Formula; Space group; Case; experiment; Functional; Remark; Result
Ba2CaWS6; I4/m; +1% biaxial strain in the (100) plane; -; DFT (PBEsol); -; atomic volume 24.6 Å³/atom
tetragonal Li4SrS2Br2; P4/mmm, no. 123; -; -; DFT (PBE); -; average electron effective mass 0.65 m_0
Li3Ag2F5; Immm; +0.8% biaxial strain in the (001) plane; -; DFT (PBEsol); -; atomic volume 10.6 Å³/atom
RuO4; C2/c; at 8 GPa; -; rev-vdW-DF2; -; atomic volume 11.8 Å³/atom
PtCu3; Pm-3m; -; formation enthalpy -43.2 kJ/mol; DFT (PBE); -; formation energy -0.13 eV atom⁻¹
ZrTiSe4; -; 2D sheet, -0.8% in-plane biaxial strain; -; DFT (PBE); -; work function φ 5.33 eV
trigonal Zr4Al2CN; P312, no. 149; -; -; BLYP; doubtful: it includes the strain energy of another functional's geometry; formation energy -0.97 eV atom⁻¹
trigonal MnFePtNi9; P3m1, no. 156; under biaxial strain of -0.8% in the (0001) plane; -; DFT (PBEsol); -; atomic volume 11.0 Å³/atom